Simulation summary

compound, space group, system, theory, remark, result, observed
K3Be2F7, C2, -, r2SCAN+rVV10, without LO-TO splitting, highest phonon wavenumber at q = 0 (without LO–TO splitting) 905 cm^-1, -
CaMg2F6, "P-31m, no. 162", -, DFT-r2SCAN, -, computed energy gap 8.22 eV, -
Li2AuAlP2, "Ibam, no. 72", -, HSE06 with spin-orbit coupling, -, computed energy gap 1.19 eV, -
Mg2PdAg, Fm-3m, -, DFT-r2SCAN, -, E_f -0.46 eV atom⁻¹, -
KCO3, "P-1, no. 2", -, DFT-PBEsol, -, net magnetic moment μ 0.00 μB/atom, -
BaAg2Bi2, "P2_1/m, no. 11", -, r2SCAN+rVV10, -, D_calc 8.91 g cm⁻³; energy relative to the most stable decomposition products 17 meV/atom; cohesive energy 3.20 eV atom⁻¹; DOS at the Fermi level 0.38 per eV per atom, -
NaW2O6, "I4/mmm, no. 139", -, DFT-r2SCAN, -, D_calc 7.26 g cm⁻³; cohesive energy 6.12 eV atom⁻¹; DOS at the Fermi level 0.153 per eV per atom, -
Mg2InB2, "P6_3/mmc, no. 194", -, DFT-r2SCAN, -, E_f -0.14 eV atom⁻¹, -
LiNbO3-type ZnTiO3, -, -, DFT-HSE06, -, E_f -2.50 eV atom⁻¹, "ZnTiO3 (R-3): formation enthalpy -309.1 kcal/mol, or -2.681 eV/atom (298 K)"
Ba3WO5I2, "Imm2, no. 44", -, DFT-r2SCAN, -, E_f -2.65 eV atom⁻¹, -
LiMg2Pt2Sb2, "P-4m2, no. 115", -, DFT-r2SCAN, -, phonon-limited resistivity at 300 K along the most conductive direction (r2SCAN) 13.38 micro-ohm cm; ratio of the largest to the smallest principal resistivity calculated with r2SCAN 1.17; r2SCAN electron-phonon resistivity at 77 K in the Ziman approximation 2.65 micro-ohm cm; temperature coefficient of the phonon-limited resistivity at 300 K in r2SCAN 0.35 % per K; electron mean free time in the Drude model at 300 K 15.1 fs; plasma energy ħω_p (r2SCAN) 4.81 eV, -
ZrNCl, "P4/nmm, no. 129", -, r2SCAN+D4 with independent particles and r2SCAN+D4's gap, -, IPA optical dielectric constant 6.05; polarization anisotropy of the absorption onset 0.92 eV, "ZrNCl (R-3m): electronic permittivity 5 (in the basal plane, optical reflectivity)"
MnCu2P2, "P-3m1, no. 164", -, DFT-r2SCAN, -, mean atomic volume 14.4 Å^3/atom, -
Ba2InTaO6, Fm-3m, -, "a calculation of effective masses (r2SCAN on HSE06's structure, without spin-orbit coupling)", -, ⟨mh*⟩ 2.13 m0; conduction-band density of states effective mass 8.52 m0; lightest principal electron mass 2.60 m0; maximum directional electron effective mass 2.60 m0; splitting between the lowest and next conduction bands at the conduction band minimum 0.20 eV; hole density-of-states effective mass 7.09 m0, -
elpasolite Cs2NaBiF6, -, -, DFT-HSE06, -, computed Eg^dir 6.62 eV; D_calc 5.13 g cm⁻³; energy relative to the most stable decomposition products -13 meV/atom, -
SrCd2Cl6, "P-31m, no. 162", -, r2SCAN+rVV10, -, net magnetic moment μ 0.00 μB/atom, -
YAuO2, R-3m, -, DFT-r2SCAN, -, highest hole effective mass in any crystal direction 5.10 m0; splitting between the top two valence bands at the VBM 0.59 eV; closest approach in energy of the next band to the lowest conduction band in the vicinity of the CBM 1.76 eV; minimum splitting between the top two valence bands near the VBM 0.48 eV; splitting between the spin-up and spin-down conduction band minima 0.00 eV; absolute VBM offset between spin channels 0.00 eV, -
PtGeTe, Pca21, "temperature: 600, bands: hse06, carriers: holes, doping: 19", "strained cells' levels (r2SCAN, without spin-orbit coupling)", -, hole deformation potential Ξh 2.2 eV, -
SbCl3, R3c, -, PBE+D3, -, lightest principal electron mass 0.81 m0; maximum directional electron effective mass 1.06 m0; conduction-band density of states effective mass 4.96 m0; splitting between the lowest and next conduction bands at the conduction band minimum 0.44 eV; closest approach in energy of the next band to the lowest conduction band in the vicinity of the CBM 0.00 eV; minimum eigenvalue of the hole effective-mass tensor 0.70 m0, -
K4AuIn12Bi10, "I-43m, no. 217", -, r2SCAN+rVV10, -, net magnetic moment μ 0.00 μB/atom, -
Nb5Ga3, "I4/mcm, no. 140", -, DFT-r2SCAN, -, mean atomic volume 16.8 Å^3/atom, volume 16.78 Å³/atom (diffraction)
Sc3O3(BO3), "P6_3/m, no. 176", temperature: 300, "Boltzmann equation in PET-MAD, on a structure that the potential relaxed and DFT didn't", -, "ratio of coherences' conductivity κC to total lattice thermal conductivity at 300 K (Boltzmann equation, machine-learned force field) 7 %; relative weight of the four-phonon channel in the scattering of phonons that carry heat, from MLIP-based Boltzmann transport at 300 K 6 %; phonon MFP at 50% of cumulative κL at 300 K from the Boltzmann transport equation with an MLIP 14.8 nm", -
NaLiRa2F6, Fm-3m, -, r2SCAN+rVV10, -, D_calc 7.01 g cm⁻³; energy relative to the most stable decomposition products 5 meV/atom; cohesive energy 4.86 eV atom⁻¹, -
ZrCuSn2, P4/nmm, -, DFT-r2SCAN, -, net magnetic moment μ 0.00 μB/atom, -